| Formula | Space group | Case | Method | Remark | Result | expt. |
|---|---|---|---|---|---|---|
| ordered ScTe0.5Se0.5 | P3m1, trigonal | -0.8% biaxial strain in the (0001) plane | PBE+D3(BJ) | doubtful: the average over energy may be far from the value at the Fermi level itself, and can even change the other way | density of states within about 0.4 eV of the Fermi level 0.591 states/eV per atom | - |
| SnW3Se8 | Pmm2, orthorhombic | - | rev-vdW-DF2 | - | density of states within about 0.4 eV of the Fermi level 0.248 states/eV per atom | - |
| W2HfN3 | P2/m, monoclinic | at 10 GPa | GGA-PBE | - | density of states within about 0.4 eV of the Fermi level 0.519 states/eV per atom | - |
| Pt3Fe | P4/mmm, tetragonal | at 1.5 GPa | PW91 | - | density of states within about 0.4 eV of the Fermi level 0.991 states/eV per atom; largest spin moment on one atom 3.152 μB | Pt3Fe (phase not stated) at ambient pressure: ordered moment = 3.3 μB (for Fe) |
| CuCa2 | Pnma, orthorhombic | +2.4% uniaxial strain along [100] | GGA-PBEsol | - | density of states within about 0.4 eV of the Fermi level 0.781 states/eV per atom; energy relative to the unstrained cell 1.188 meV/atom | - |
| Sn3NbS8 | P-6m2, hexagonal | on the lattice of NbMo3S8 | PBE+D3(BJ) | - | density of states within about 0.4 eV of the Fermi level 0.414 states/eV per atom | - |
| potassium cobalt fluoride | P4/mmm, tetragonal | at 1.5 GPa | GGA-PBEsol | - | density of states within about 0.4 eV of the Fermi level 0.683 states/eV per atom; largest spin moment on one atom 2.579 μB | KCoF3 (P4/mmm) at ambient pressure: ordered moment = 3.33 μB (powder, for Co, neutron diffraction) |
| Sn2Cd3MgO6 | P3m1, trigonal | on the lattice of MgCd3Zn2O6 | GGA-PBEsol | - | density of states within about 0.4 eV of the Fermi level 0.158 states/eV per atom | - |
| vanadium dioxide(B) | - | +1.6% biaxial strain in the (001) plane | GGA-PBE | - | density of states within about 0.4 eV of the Fermi level 0.427 states/eV per atom; spin polarisation near the Fermi level 93.64 %; largest spin moment on one atom 0.844 μB; energy relative to the unstrained cell 5.551 meV/atom; mean in-plane stress, positive in tension 4.681 GPa | - |
| ordered Sn0.25Ge0.75 | Cm, monoclinic | - | GGA-PBE | - | density of states within about 0.4 eV of the Fermi level 0.106 states/eV per atom | - |
| Nb5TiC3N3 | Cm, monoclinic | -0.8% biaxial strain in the (010) plane | r²SCAN | - | density of states within about 0.4 eV of the Fermi level 0.370 states/eV per atom | - |
| NbTaSe5 | Imma, orthorhombic | - | r²SCAN | - | density of states within about 0.4 eV of the Fermi level 0.442 states/eV per atom | - |
| Ge6Si5C | P3m1, trigonal | at 20 GPa | GFN1-xTB (tight binding) | - | density of states within about 0.4 eV of the Fermi level 0.115 states/eV per atom | - |
| Ni7Co2Mn3 | P2/m, monoclinic | - | r²SCAN | - | density of states within about 0.4 eV of the Fermi level 0.697 states/eV per atom; spin polarisation near the Fermi level -32.84 %; largest spin moment on one atom 3.399 μB | - |
| WTa6B7 | C2/m, monoclinic | on the lattice of Ta6WC7 | DFT-LDA | - | density of states within about 0.4 eV of the Fermi level 0.202 states/eV per atom | - |
| Sn4S3Se4Te | P3m1, trigonal | on the lattice of W4S3Se4Te | rev-vdW-DF2 | - | density of states within about 0.4 eV of the Fermi level 0.551 states/eV per atom | - |
| Ti6TaVC4 | Cm | at 9 GPa | r²SCAN | - | density of states within about 0.4 eV of the Fermi level 0.565 states/eV per atom | - |
| VZrS4 | P-3m1, trigonal | - | DFT-LDA | - | density of states within about 0.4 eV of the Fermi level 0.474 states/eV per atom; spin polarisation near the Fermi level 50.82 %; largest spin moment on one atom 0.969 μB | - |
| Co3Zr2Ba2O8 | I4/mmm, tetragonal | - | GGA-PBEsol | - | density of states within about 0.4 eV of the Fermi level 0.593 states/eV per atom; spin polarisation near the Fermi level -25.99 % | - |
| TiPt | P4/mmm, tetragonal | on the lattice of PtFe | TPSS | - | density of states within about 0.4 eV of the Fermi level 1.056 states/eV per atom | - |
| Nb8C5N | Cmmm, orthorhombic | -0.5% biaxial strain in the (010) plane | DFT-LDA | - | density of states within about 0.4 eV of the Fermi level 0.417 states/eV per atom; energy relative to the unstrained cell 1.398 meV/atom; mean in-plane stress, positive in tension -3.285 GPa | - |
| cobalt orthosilicate | Fd-3m, cubic | +0.8% biaxial strain in the (110) plane | r²SCAN | - | density of states within about 0.4 eV of the Fermi level 0.553 states/eV per atom; spin polarisation near the Fermi level -99.93 %; largest spin moment on one atom 2.683 μB | unstrained Co2SiO4 (olivine, Pnma): ordered moment = 3.86 μB (single crystal, for Co, 2.5 K, Co1 site (0,0,0), total moment, single-crystal neutron diffraction) |
| MnCd3O4 | Pm-3m, cubic | -4.5% uniaxial strain along [001] | GGA-PBE | - | density of states within about 0.4 eV of the Fermi level 0.061 states/eV per atom; largest spin moment on one atom 4.342 μB | - |
| RuHf2Sr3O9 | P4/mmm, tetragonal | on the lattice of Sr3Ti2RuO9 | r2SCAN+rVV10 | - | density of states within about 0.4 eV of the Fermi level 0.115 states/eV per atom; spin polarisation near the Fermi level -71.11 %; largest spin moment on one atom 1.450 μB | - |